{"compound": "Y₂Re₂CSi₂", "space_group": "C2/m", "method": "PET-OMat-S (machine-learned potential)", "volume per atom [Å³/atom]": 17.2}
{"compound": "Ti₂Cr", "space_group": "I4/mmm", "system": "(001) biaxial strain, ε = +3%", "method": "MACE-MPA-0 (machine-learned potential)", "volume per atom [Å³/atom]": 15.4}
{"compound": "C₄O₂Se₄", "space_group": "P2₁/c", "system": "at a pressure of 6 GPa", "method": "PET-OMAD-S+D3(BJ) (machine-learned potential)", "volume per atom [Å³/atom]": 14.1}
{"compound": "CoNiCu₆", "space_group": "P4/mmm", "method": "PBEsol", "volume per atom [Å³/atom]": 11.1}
{"compound": "ordered In₀.₈₇₅Ga₀.₁₂₅As₀.₆₂₅Sb₀.₃₇₅", "space_group": "R3m", "method": "r2SCAN", "volume per atom [Å³/atom]": 30.2}
{"compound": "Y2Pt3PdCd2", "space_group": "P3m1", "method": "PBEsol", "volume per atom [Å³/atom]": 19.5}
{"compound": "Ti₂Pd₂GaSb", "space_group": "Ama2", "system": "at a pressure of 10 GPa", "method": "PET-OMat-S+D3(BJ) (machine-learned potential)", "volume per atom [Å³/atom]": 17.1}
{"compound": "PbSn₂ZnTe₄", "space_group": "Pmm2", "system": "at a pressure of 1 GPa", "method": "PET-OMat-S (machine-learned potential)", "volume per atom [Å³/atom]": 31.3}
{"compound": "ZrS (zirconium monosulfide)", "space_group": "P4/nmm", "system": "(110) biaxial strain, ε = +1.5%", "method": "LAK", "volume per atom [Å³/atom]": 19.3, "expt.": "unstrained ZrS (P4/nmm): volume 19.88 Å³/atom (diffraction)"}
{"compound": "Ba2Mg4GaSn3", "space_group": "P-4m2", "system": "+0.5% uniaxial strain along [001]", "method": "PET-OMat-S (machine-learned potential)", "volume per atom [Å³/atom]": 29.1}
{"compound": "Sn2MnReO6", "space_group": "Fm-3m", "method": "PBEsol", "remark": "doubtful", "volume per atom [Å³/atom]": 11.9}
{"compound": "Ta₃W₁₃", "space_group": "Amm2", "system": "-1% uniaxial deformation along [010]", "method": "PET-MAD-S 1.6 (machine-learned potential)", "volume per atom [Å³/atom]": 16.2}
{"compound": "NaP₃O₈", "space_group": "C2/m", "method": "LDA", "volume per atom [Å³/atom]": 10.2}
{"compound": "PtNb₂S₆", "space_group": "C2/m", "system": "at a pressure of 4.5 GPa", "method": "r2SCAN+D3(BJ)", "volume per atom [Å³/atom]": 17.7}
{"compound": "YGaI₂Cl₂", "space_group": "P1̄", "system": "(001) biaxial strain, ε = +1%", "method": "rVV10", "volume per atom [Å³/atom]": 35.5}
{"compound": "SiNH6F", "space_group": "R3m", "method": "HSE06+D3", "volume per atom [Å³/atom]": 10.2}
{"compound": "WPd₂Pt", "space_group": "I4/mmm", "system": "(001) biaxial strain, ε = +3%", "method": "r2SCAN", "volume per atom [Å³/atom]": 15.4}
{"compound": "ZrSe₃ (zirconium triselenide)", "space_group": "Cmcm", "system": "(010) biaxial strain, ε = -1%", "method": "r2SCAN+D3(BJ)", "volume per atom [Å³/atom]": 24.0, "expt.": "unstrained ZrSe3 (P21/m): volume 23.74 Å³/atom (diffraction)"}
{"compound": "Hf₄AlCN₄", "space_group": "I4mm", "method": "r2SCAN", "volume per atom [Å³/atom]": 11.2}
{"compound": "TaAg₂", "space_group": "P6₄22", "method": "PET-MAD-S 1.6 (machine-learned potential)", "volume per atom [Å³/atom]": 17.3}
{"compound": "γ-Nb4N3", "space_group": "I4/mmm", "system": "+0.75% uniaxial strain along [110]", "method": "PBEsol", "volume per atom [Å³/atom]": 11.7}
{"compound": "AlPO₂Se₂", "space_group": "P1", "method": "r2SCAN+D3(BJ)", "volume per atom [Å³/atom]": 20.7}
{"compound": "HfAgSiAs", "space_group": "P4/nmm", "method": "r2SCAN", "volume per atom [Å³/atom]": 17.7}
{"compound": "Sc₃Sb₂Te", "space_group": "P6₃/mmc", "system": "-1% uniaxial deformation along [11̄00]", "method": "MACE-MPA-0 (machine-learned potential)", "volume per atom [Å³/atom]": 25.5}